Calculated properties

compound; space group; case; functional; remark; result; experimental value
Sb2OSeS; C2/m, #12; -; HSE06+D3; -; calculated band-gap energy 1.38 eV; -
CsCl-type RuSi; -; -; r2SCAN with the coupling to phonons; -; electronic heat capacity coefficient calculated with r2SCAN, after any correction for spin-orbit interaction 0.61 mJ/(mol K²); -
brannerite-type ZnV2O6; C2/m, #12; -; hybrid DFT (HSE06); -; calculated band-gap energy 3.82 eV; band gap 2.09 eV (powder, diffuse reflectance)
Cu2S; P43212; -; perturbation theory (r2SCAN); -; ion-clamped dielectric constant passed to AMSET 11.7; -
CaO3; Aea2, #41; wavelength: 589; HSE06 with independent particles; -; "absorption coefficient α at λ = 589 nm from the HSE06 band structure 0 per μm; HSE06 high-frequency dielectric constant in the independent-particle approximation 2.76; Abbe value based on the HSE06 electronic structure 56.6"; -
In3Se2S2; C2/m; -; isotropic Eliashberg theory in PBEsol; -; isotropic Eliashberg T_c 0.6 K; -
PtSi3P2; P1, #1; temperature: 300, grain: 20, mass of: Pt, mass: 28.1; Boltzmann equation in r2SCAN, with Pt's mass set to 28.1; -; average lattice thermal conductivity at 300 K for a grain size of 20 nm (BTE, r2SCAN, atomic mass of one element modified) 7.21 W/m-K; -
MoPd7; C2/m, #12; spin-orbit: if heavy; linear response in r2SCAN; -; electron-phonon mass enhancement parameter λ 0.24; -
Ag3TeSe4; Cmmm, #65; -; r2SCAN+rVV10, from the optical spectrum; -; intraband plasma frequency 4.29 eV; -
TlAs; P6_3mc, #186; -; hybrid DFT (HSE06); -; calculated band-gap energy 0.00 eV; -
Pd5Ge; C2/m; -; DFT (r2SCAN); -; "root mean square Fermi velocity 3.78 10⁵ m/s; plasma frequency along the a axis 3.49 eV; plasma frequency for light polarized along b 3.36 eV; ω_p (E ∥ c) 3.82 eV"; -
NiAs-type MnSb(10-10); -; -; DFT (r2SCAN); -; work function Φ 4.64 eV; -
Ag2HgGeSe2S2; C2, #5; -; hybrid DFT (HSE06); -; total magnetic moment per atom 0.00 μB per atom; -
ScNbRu2; Fm-3m, #225; -; DFT (r2SCAN); -; ΔH_f -0.60 eV atom⁻¹; -
LiCuIn2Te4; I-4; -; DFT (r2SCAN); -; ΔH_f -0.57 eV atom⁻¹; -
Ag5Zn4Al; P4/mmm, #123; -; DFT (r2SCAN); -; "root mean square Fermi velocity 13.55 10⁵ m/s; plasma frequency along the a axis 8.45 eV; plasma frequency for light polarized along b 8.45 eV; ω_p (E ∥ c) 7.61 eV"; -
Ho2S; Pnma, #62; -; DFT (r2SCAN); 4f moments left out; "highest magnetic moment on any atom 0.10 Bohr magnetons; magnetisation μ_0M 0.00 T; abs((N_↑ − N_↓)/(N_↑ + N_↓)) at E_F 0.00 %"; -
layered LiCrO2; -; -; Boltzmann equation in r2SCAN+U; without scattering by spins; "ratio of κ_ph along the most conductive direction to that along the least conductive (300 K, Boltzmann equation, r²SCAN+U) 3.83; lattice thermal conductivity along the least conductive direction at 300 K (r2SCAN+U) 5.29 W/m-K; κ_l,avg (300 K, phonon BTE, r2SCAN+U) 15.27 W/m-K"; -
Rh3Cu2Sb; P-3m1; -; DFT (r2SCAN); -; "rigidity modulus 61 GPa; E 166 GPa"; -
SrPd3O6; Cmmm; temperature: 300; hybrid DFT (HSE06); -; "lattice thermal conductivity (LTC) along the highest-LTC direction, HSE06-BTE, 300 K 52.09 W/m-K; orientation-averaged phonon thermal conductivity at 300 K excluding phonon-isotope scattering (BTE with the HSE06 hybrid functional) 48.04 W/m-K; relative contribution of four-phonon processes to the scattering of heat-carrying modes at 300 K, from the Boltzmann transport equation with HSE06 5.2 %; mean free path above which phonons carry half of the heat at 300 K (Boltzmann transport, HSE06) 205.9 nm; lattice thermal conductivity along the a axis at 300 K from the Boltzmann transport equation with HSE06 42.71 W/m-K; κ_lat along the b axis at 300 K from the phonon Boltzmann equation in HSE06 43.43 W/m-K"; -
PtGaO4; I4_1md, #109; -; DFT (r2SCAN); -; ΔH_f -1.14 eV atom⁻¹; -
post-perovskite NaIrO3(010); -; -; DFT (r2SCAN); -; work function Φ 2.28 eV; -
tetragonal SrWO4; -; bands: hse06, direction: fastest, kelvin: 300, field: 300, length: 50, screening: 0.046; ensemble Monte Carlo (on r2SCAN's valleys corrected by HSE06, with an input set by hand); with an input chosen by hand; electron drift mobility in the field direction from Monte Carlo simulation 8 cm² V⁻¹ s⁻¹; -
monticellite (CaMgSiO4); Pnma, #62; -; DFT (r2SCAN); -; "ρ 3.06 g cm⁻³; decomposition energy (negative if stable) -14 meV/atom; cohesive energy (E_coh) 6.05 eV atom⁻¹"; density 3.016 g/cm³ (monticellite)